{"formula": "titanium dioxide(B)", "case": "biaxially strained by -1.5% in the (001) plane", "experiment": "unstrained TiO2 (P42/mnm): volume 10.41 Å³/atom (diffraction)", "xc": "rigid-ion Morse (force field)", "remark": "doubtful: it relaxed to a cell whose proportions differ from the given one's by over 8%", "V/N [A^3/atom]": 12.1}
{"formula": "GeCSi6", "sg": "Pm", "case": "-3% biaxial strain in the (001) plane", "xc": "GFN1-xTB (tight binding)", "V/N [A^3/atom]": 18.6}
{"formula": "Sr2HfPbO6", "sg": "P4/mmm", "xc": "PET-OMat-S (machine-learned potential)", "V/N [A^3/atom]": 14.9}
{"formula": "PbZrSr2O6", "sg": "P4/mmm", "xc": "AM05", "V/N [A^3/atom]": 14.8}
{"formula": "Zr2HfN3", "sg": "I4/mmm", "xc": "PET-OMat-S (machine-learned potential)", "V/N [A^3/atom]": 12.0}
{"formula": "ZrSr4O6", "sg": "R-3c", "xc": "PBEsol", "V/N [A^3/atom]": 15.4}
{"formula": "Ba2Mn2Sb3Bi", "sg": "Immm", "case": "biaxially strained by +1.5% in the (001) plane", "xc": "PBE", "V/N [A^3/atom]": 31.8}
{"formula": "ordered Sn0.25Si0.25Ge0.5", "sg": "Cm", "case": "biaxially strained by +2% in the (001) plane", "xc": "PBE", "V/N [A^3/atom]": 26.3}
{"formula": "1T-platinum ditelluride", "case": "at a pressure of 1.5 GPa", "experiment": "PtTe2 (P-3m1) at ambient pressure: volume 24.43 Å³/atom (diffraction)", "xc": "PBE+D3(BJ)", "V/N [A^3/atom]": 23.6}
{"formula": "Pb2ZrTiO6", "sg": "P4mm", "xc": "PBEsol", "V/N [A^3/atom]": 13.5}
{"formula": "Zr2Ba3S4Te3", "sg": "I4mm", "xc": "MACE-MPA-0 (machine-learned potential)", "V/N [A^3/atom]": 32.3}
{"formula": "ZrCu", "sg": "Cm", "case": "biaxially strained by +0.5% in the (001) plane", "xc": "r²SCAN", "V/N [A^3/atom]": 17.4}